At the rev-vdW-DF2 level, matlockite-type SrClF [P4/nmm] shows a volume of 19.7 Å³ per atom. In the lab, SrClF (P4/nmm) shows a volume of 19.74 Å³/atom (diffraction). At the PBEsol level, Na₂O₂ [P6̄2m, No. 189] shows an energy of formation of -1.09 eV per atom. Experimentally, Na2O2 (P-62m) has a formation enthalpy of -510.9 kJ/mol (298 K). According to PBE0, CdCl2-type MnCl₂ has a lattice constant a of 3.714 Å and a lattice constant c of 19.900 Å. When it is measured, a = 3.686 Å (CdCl2 type). At the LDA level, stannite ZnCu₂GeSe₄ shows a volume of 20.7 Å³ per atom. In experiments on ZnCu2GeSe4 (I-42m), the volume is 21.73 Å³/atom (diffraction). According to PBE+D3, 1T-ZrS₂ [P3̄m1, No. 164] (remark: of the electrons alone, at long wavelengths) has a refractive index of 3.18 and a birefringence of 0.895. Experiment gives it a refractive index of 1.74 (at 589 nm, least principal value). According to MS2, A15 Cr₃Si has a net moment of 0.00 μB per atom. At the PBEsol level, Mn2SiO4 [Pnma] shows a lattice constant a of 10.447 Å, a lattice constant b of 6.212 Å and a lattice constant c of 4.878 Å. In the lab, it shows a = 10.6, b = 6.258, c = 4.903 Å (diffraction, on the paper's own axes). At the optB86b-vdW level, beta-MnS [F4̄3m, No. 216] shows a TO phonon at Γ of 296 cm⁻¹. At the PBE0 level, brown phase CuNd₂BaO₅ shows a volume of 14.6 Å³ per atom. In experiments on CuNd2BaO5 (P4/mbm), the volume is 14.52 Å³/atom (diffraction). At the SCAN level, ErPO4 [I41/amd] (remark: without LO-TO splitting) shows a top optical phonon of 1067 cm⁻¹. In the lab, it shows a highest zone-centre phonon of 1058 cm⁻¹ (295 K, micro-Raman). At the CAM-B3LYP level, omeiite (OsAs2) [Pnnm] (on the r2SCAN structure) shows a theoretical least direct gap of 4.13 eV. At the B3LYP level, IrCaO₃ [Cmcm, No. 63] shows a volume of 11.6 Å³ per atom. In the lab, it shows a volume of 11.31 Å³/atom (205 K, diffraction).